Computed values

Q: What does r2SCAN give for CoCu4Ge2S7 (#5)?
A: The maximum sphere-projected spin moment is 2.23 μB.

Task: estimate the r2SCAN result for Ni13Y3B2 (#191).
Answer: maximum sphere-projected spin moment 0.49 μB

Task: estimate the r2SCAN result for Fe2La2P2N (#12).
Answer: maximum sphere-projected spin moment 2.34 μB

Task: estimate the r2SCAN result for Ni12Al3As (P4/mmm).
Answer: maximum sphere-projected spin moment 0.37 μB

Task: estimate the r2SCAN result for Pd2USi2 (#139).
Answer: maximum sphere-projected spin moment 2.38 μB
Experimentally, it has an ordered moment of 2.2 μB (for U, give or take 0.1, at 5 K, by neutron diffraction, on a single crystal).

Q: What does r2SCAN give for LaMnZr2N4 (Cmcm)?
A: The maximum sphere-projected spin moment is 2.92 μB.

Task: estimate the r2SCAN+U result for TiCs2F5 (#47).
Answer: maximum sphere-projected spin moment 0.71 μB

Q: What does r2SCAN+U give for BaNpP2O8 (#15)?
A: The maximum sphere-projected spin moment is 2.67 μB.

Q: What does r2SCAN+U give for Cu3AgO4 (#84)?
A: The maximum sphere-projected spin moment is 0.65 μB and the energy of the most stable non-altermagnetic spin configuration with respect to the most stable altermagnetic one is -21 meV per magnetic atom.

Task: estimate the r2SCAN result for Ru3Fe (#59).
Answer: maximum sphere-projected spin moment 2.75 μB

Q: What does r2SCAN+rVV10 give for oxygen (#69)?
A: The maximum sphere-projected spin moment is 0.54 μB.

Q: What does r2SCAN+U give for GaFeBi2O6 (#14)?
A: The maximum sphere-projected spin moment is 4.00 μB and the energy of the most stable non-altermagnetic spin configuration with respect to the most stable altermagnetic one is -0.5 meV per magnetic atom.